Simulation summary

[GGA-PBE] tungsten cobalt nickel carbide (W6Co4Ni2C) (Fd-3m): net magnetization = 0.00 μ_B/atom
[PBE+U] manganese cobalt niobium oxide (MnCo2Nb2O8) (C2/c): lattice constant a = 19.58 Å, b = 6.048 Å, unit-cell parameter c = 5.223 Å, ∠(a, c) of the conventional cell = 90.60 degrees
[WC] WSn2SiO8 (R3m), at p = 2 GPa: effective mass of electrons = 0.57 m_e
[PBE+D3(BJ)] GaInAsSb (R3m), (0001)-plane biaxial strain: -4.5%, cell clamped out of plane: DOS near EF (about ±0.2 eV) = 0.137 states/eV per atom, strain energy = 46.01 meV/atom, average in-plane stress (tensile positive) = -6.139 GPa
[AM05] SnGe (F-43m): atomic volume = 28.9 Å³ per atom
[GGA-PBEsol] β-silicon nitride (P63/m), under biaxial strain of +2.4% in the (0001) plane: wavenumber of the lowest-lying optical phonon at the Brillouin zone centre (negative if imaginary) = 187.1 cm^-1, mean high-frequency relative permittivity = 4.388 [measured: unstrained Si3N4 (P63/m): electronic permittivity = 4]
[GGA-PBE] Zn2SSe (P3m1), P3m1-type order, 25% pairs of dissimilar atoms: formation energy = -0.74 eV per atom
[GGA-PBE] dinickel germanide (P63/mmc), in the Pt2Ge lattice: largest local spin magnetic moment μ_spin = 0.000 μ_B